DFT results

PET-OMAD-S (machine-learned potential) run on LaTiO3 (R-3c), at 2 GPa finished: volume per atom = 12.0 Å3/atom [observed: LaTiO3 (Pm-3m) at ambient pressure: volume 12.05 Å³/atom (diffraction)]
PBE run on ordered Ga0.5Al0.5As (P3m1, #156) finished: volume per atom = 23.6 Å3/atom
r2SCAN+rVV10 run on ordered Sn0.5Ge0.5Se0.5Te0.5 (Pmc2_1, #26) finished: volume per atom = 27.9 Å3/atom
PBEsol run on LuSi2NbO8 (I-4m2, #119), (001) biaxial strain, ε = -3% finished: volume per atom = 10.3 Å3/atom
PBE run on WNi4 (I4/m, #87) finished: volume per atom = 11.7 Å3/atom [observed: volume 11.67 Å³/atom (diffraction)]
r2SCAN run on rock-salt TiC (Fm-3m), at 2.5 GPa finished: volume per atom = 10.1 Å3/atom [observed: TiC (Fm-3m) at ambient pressure: volume 10.13 Å³/atom (diffraction)]
PET-MAD-S 1.6 (machine-learned potential) run on K2CdZnP2 (P-6m2) finished: volume per atom = 26.0 Å3/atom
PBEsol run on Ni3AgIn6 (P3m1) finished: volume per atom = 18.3 Å3/atom
r2SCAN run on stannite Cu2ZnGeSe4, 4 GPa finished: volume per atom = 20.7 Å3/atom [observed: Cu2ZnGeSe4 (I-42m) at ambient pressure: volume 21.73 Å³/atom (diffraction)]
MACE-MPA-0 (machine-learned potential) run on TiAuPdSn (F-43m, #216), 15 GPa finished: volume per atom = 16.5 Å3/atom
SevenNet-l3i5 (machine-learned potential) run on Fe3CoPtNi (P4mm, #99), (001) biaxial strain, ε = +1% finished: volume per atom = 12.0 Å3/atom
PET-MAD-S 1.6 (machine-learned potential) run on Al7N4P3 (R3m, #160) finished: volume per atom = 14.1 Å3/atom
PBE run on CuTlO2 (P6_3/mmc, #194) finished: volume per atom = 16.1 Å3/atom
r2SCAN run on SrNb2C2 (P2/m, #10), (010) biaxial strain, ε = +1% finished: volume per atom = 17.8 Å3/atom
PBE+D3(BJ) run on W3ReSSe7 (P3m1, #156) finished: volume per atom = 19.3 Å3/atom
PBEsol run on ordered In0.6Ga0.2Al0.2P (R3m, #160) finished: volume per atom = 23.3 Å3/atom
PET-OMAD-S (machine-learned potential) run on 8H-ZnS, (0001) biaxial strain, ε = -0.8% finished: volume per atom = 19.0 Å3/atom [observed: unstrained ZnS (8-layer polytype, P63mc): volume 19.71 Å³/atom (diffraction)]
MACE-MPA-0 (machine-learned potential) run on Ni2Ge (P6_3/mmc, #194) finished: volume per atom = 11.9 Å3/atom
AM05 run on Zr2Ag (I4/mmm, #139) finished: volume per atom = 20.6 Å3/atom [observed: volume 21.08 Å³/atom (diffraction)]
PET-OMat-S (machine-learned potential) run on PVO4 (Cmmm, #65), (001) biaxial strain, ε = +1.2% finished: volume per atom = 9.3 Å3/atom [observed: unstrained PVO4 (Cmcm): volume 10.65 Å³/atom (diffraction)]
PBE run on Fe5Co2PdNi2 (P4/mmm, #123), 6 GPa finished: volume per atom = 11.7 Å3/atom
PBE+U run on EuHo2SSe3 (Pnma) finished: volume per atom = 26.5 Å3/atom
SevenNet-0 (machine-learned potential) run on ordered Sn0.5Si0.5O2 (F-43m, #216) finished: volume per atom = 22.8 Å3/atom
PBE run on CoZnO2 (P3m1, #156), P3m1-type order, 17% pairs of dissimilar atoms finished: volume per atom = 12.2 Å3/atom